First-principles data

C10H4N4S4 (space group P21/c, No. 14) was studied in DFT-LDA, where its conduction-band effective mass equals 3.79 mₑ. Within r2SCAN meta-GGA, CrAg3 (space group Pm-3m, No. 221) is found to have a calculated VBM–CBM gap of 0.00 eV. Within r2SCAN meta-GGA, Ta2W2Ir (space group I4/mmm) is found to have an electronic DOS in a window of about ±0.2 eV centered on the Fermi energy of 0.701 states/eV per atom, a G_VRH of 76.97 GPa, a Young's modulus (Voigt–Reuss–Hill average) of 211.7 GPa, an elastic stiffness constant C11 of 354.4 GPa, an elastic stiffness constant C12 of 292.6 GPa and an elastic stiffness constant C13 of 206.9 GPa. TiSe2 (space group R-3m, No. 166) (under 8 GPa) was studied in HSE06+D3(BJ), where its atomic volume equals 19.5 Å³ per atom. In the lab, TiSe2 (P-3m1) at ambient pressure shows a volume of 21.80 Å³/atom (diffraction). Within TASK, SrCaBi4O8 (space group Cm, No. 8) is found to have a calculated Eg^dir of 3.942 eV. Al8N4AsP3 (space group Cm, No. 8) was studied in BLYP (remark: doubtful: the gap is so narrow that the bands may be crossed or inverted), where its calculated VBM–CBM gap equals 0.14 eV. Within vdW-DF, Hg3Mn3Se2Te4 (space group P3m1, No. 156) is found to have an electronic DOS in a window of about ±0.4 eV centered on the Fermi energy of 0.312 states/eV per atom, a spin polarization near the Fermi level of -71.52 % and a largest atomic spin magnetic moment of 4.715 μB. Sn6H16O4P2 (space group P-1, No. 2) was studied in HSE06+D3, where its calculated VBM–CBM gap equals 3.64 eV. Within PBEsol+D3(BJ), CdZn4S2Se3 (space group Imm2, No. 44) is found to have an atomic volume of 21.4 Å³ per atom. Within rev-vdW-DF2, HfSn4S8Se2 (space group P3m1, No. 156) is found to have a formation energy of -0.70 eV per atom. C8H7AsO2 (space group P21) was studied in HSE06+BSE, where its Eb (lowest direct exciton) equals 2.580 eV and its lowest optically allowed excitonic transition energy equals 2.518 eV. Within DFT (PBEsol), Ta2TiVO8 (space group Cmmm, No. 65) is found to have an electronic DOS in a window of about ±0.4 eV centered on the Fermi energy of 0.451 states/eV per atom, a spin polarization near the Fermi level of 61.35 % and a largest atomic spin magnetic moment of 1.667 μB. Mn6Ge2P (space group P-62m) (spins ferromagnetic) was studied in HSE06 hybrid DFT, where its calculated VBM–CBM gap equals 0.00 eV. Within DFT (PBEsol), CsKWBr6 (space group F-43m, No. 216) (remark: doubtful: a missing or small moment may come from starting with too little spin, or none) is found to have an electronic DOS in a window of about ±0.2 eV centered on the Fermi energy of 1.123 states/eV per atom. Pb3SeTe2 (space group Immm, No. 71) was studied in r2SCAN0, where its atomic volume equals 32.6 Å³ per atom. LuIrAl (space group P-62m, No. 189) (-3.6% (0001) biaxial strain) was studied in vdW-DF-C09, where its electronic DOS in a window of about ±0.2 eV centered on the Fermi energy equals 0.788 states/eV per atom and its mean in-plane stress σ∥ (positive = tensile) equals -3.323 GPa. Na2ZrSeO6 (space group R-3) (+2% biaxial strain in the (0001) plane) was studied in DFT (PBEsol), where its strain energy equals 7.593 meV atom⁻¹ and its mean in-plane stress σ∥ (positive = tensile) equals 5.667 GPa. Within HSE06 hybrid DFT, TiNbSe2Te2 (space group P3m1, No. 156) (using the HfNbSe2Te2 cell parameters) is found to have an electronic DOS in a window of about ±0.2 eV centered on the Fermi energy of 0.492 states/eV per atom. Sr4AuHg3 (space group Pmm2, No. 25) was studied in SCAN+rVV10 (remark: doubtful: it includes the strain energy of another functional's geometry), where its formation energy equals -0.72 eV per atom. AgNi2VS4 (space group P-42m, No. 111) (+2% biaxial (001) strain at constant perpendicular cell length) was studied in DFT (PBEsol), where its mean in-plane stress σ∥ (positive = tensile) equals 2.227 GPa. RuCo3Al4 (space group P4/mmm, No. 123) was studied in r2SCAN meta-GGA, where its calculated VBM–CBM gap equals 0.00 eV. Within PBEsol+DMFT, NiCr2S4 (space group Fd-3m, No. 227) is found to have a maximum long-time d-shell magnetic moment in the paramagnetic phase of 2.723 μB and a max. d-shell μ_inst of 3.065 μB. SrCaNI (space group P63mc, No. 186) was studied in PET-OMat-S (machine-learned potential), where its atomic volume equals 25.3 Å³ per atom. Within PBEsol+DMFT, Au2MnF6 (space group C2/m, No. 12) is found to have a maximum long-time d-shell magnetic moment in the paramagnetic phase of 3.813 μB and a max. d-shell μ_inst of 3.886 μB. Within SCAN+rVV10, Mg6Co2Ag (space group P-3m1, No. 164) is found to have a formation energy of -0.01 eV per atom. AgGaSe2 (space group Ibam, No. 72) was studied in HSE06+D3, where its atomic volume equals 23.5 Å³ per atom. Experimentally, AgGaSe2 (I-42d) has a volume of 24.42 Å³/atom (diffraction). Within PET-MAD-S 1.6 (machine-learned potential), Ca6STeSe4 (space group C2/m, No. 12) (remark: without LO-TO splitting) is found to have an ω_max(Γ) of 256 1/cm. VW3S7Te (space group P3m1, No. 156) was studied in rVV10 (remark: without LO-TO splitting), where its ω_max(Γ) equals 408 1/cm. ordered CrSb0.25P1.75 (space group P1, No. 1) (under 5 GPa) was studied in MACE-MPA-0 (machine-learned potential), where its atomic volume equals 13.2 Å³ per atom. Within DFT (PBEsol), Ti2Mn2Ir2GaAl (space group P-4m2, No. 115) is found to have a lowest q = 0 optical phonon frequency ν_opt (minus sign if imaginary) of 112.5 1/cm. PbHg2Zn3Se6 (space group Pmm2, No. 25) was studied in SCAN+rVV10, where its harmonic average of the effective mass of holes over crystal directions equals 0.901 mₑ and its 50th-percentile optical transition energy equals 4.051 eV. Within HSE06 hybrid DFT, an atomically thin sheet of CrOCl is found to have a largest atomic spin magnetic moment of 2.911 μB.